With GLLB-SC, we obtain for wurtzite CdSe [P63mc] (at 2 GPa) a m_e* of 0.10 m0. Measurements on CdSe (P63mc) at ambient pressure find an electron mass of 0.13 m_e (at Γ).

Calculations on ZnCdSSe [Pm] (+2% uniaxial strain along [010]) with DFT (PBEsol) yield a m_e* of 0.10 m0.

With DFT (PBE), we obtain for cubic SrTiO3 [Pm-3m] a m_e* of 0.58 m0. Experimentally, it has an electron mass of 1.5 mₑ (a cyclotron mass, at a low temperature, by quantum oscillations, on electron-doped single crystals).

With DFT (PBEsol), we obtain for NiTa2O6 (nickel tantalate) [P-1] (-1% biaxial strain in the (001) plane) (remark: doubtful) a m_e* of 2.90 m0.

With DFT (PBE), we obtain for a 2D sheet of HAlO2 (+2.4% uniaxial strain in its plane, at right angles to a shortest lattice vector, other dimensions held) (remark: doubtful: the differences between the cells may be largely numerical noise or rounding) a m_e* of 0.67 m0.

With GLLB-SC, we obtain for Ba3SrTa2O9 [P-3m1] a m_e* of 0.91 m0.

Calculations on rock-salt MgS [Fm-3m] (+2% biaxial strain in the (001) plane) with WC yield a m_e* of 0.35 m0.

With DFT-LDA, we obtain for ordered Si0.5Ge0.5 [Cm] (+0.8% uniaxial strain along [010]) (remark: doubtful) a m_e* of 0.15 m0.

With DFT (PBEsol), we obtain for MgCdSn2O6 [Pmn2_1] (+1.5% biaxial strain in the (001) plane) a m_e* of 0.20 m0.

Calculations on NaLi3H4 [Pmmm] (-1.5% biaxial strain in the (100) plane) with DFT (PBE) yield a m_e* of 0.37 m0.

With DFT (r2SCAN), we obtain for Na2TaNbO6 [Fm-3m] (+1% uniaxial strain along [110]) a m_e* of 0.43 m0.

Calculations on ScTlMo2O8 [P-3m1] (-1.2% uniaxial strain along [0001]) with DFT-LDA (remark: doubtful) yield a m_e* of 1.28 m0.

Calculations on ordered Ge0.5Si2.5N4 [Pm] (+1% uniaxial strain along [100]) with DFT (PBE) yield a m_e* of 0.46 m0.

Calculations on Ga4NPAs2 [I-4] (-1% biaxial strain in the (001) plane) with DFT (PBEsol) yield a m_e* of 0.06 m0.

Calculations on w-aluminum nitride (-2% uniaxial strain along [0001]) with DFT (PBEsol) yield a m_e* of 0.31 m0.

Calculations on W3MoO12 [I4mm] with LAK yield a m_e* of 0.29 m0.

Calculations on AuAlMo2O8 [P2] with DFT (PBE) yield a m_e* of 1.94 m0.

Calculations on TiGeSi2O8 [P3m1] (at 10 GPa) with rSCAN (remark: doubtful) yield a m_e* of 5.51 m0.

With DFT-LDA, we obtain for BiCu3S3 [R-3] a m_e* of 0.19 m0.

With r2SCAN+rVV10, we obtain for Th2N2BrCl [P2_1/m] (+3% biaxial strain in the (001) plane) a m_e* of 0.73 m0.

Calculations on TeTiO4 [Cmmm] with r2SCAN+rVV10 yield a m_e* of 0.43 m0.

With DFT (PBEsol), we obtain for MgZn5O6 [R3] (-2% biaxial strain in the (0001) plane) a m_e* of 0.18 m0.

With DFT (PBEsol), we obtain for YSc4InN6 [C2/m] (+2.4% biaxial strain in the (001) plane) (remark: doubtful) a m_e* of 0.32 m0.

With rev-vdW-DF2, we obtain for ordered W0.25Mo0.75Te2 [Pmm2] (remark: doubtful) a m_e* of 0.47 m0.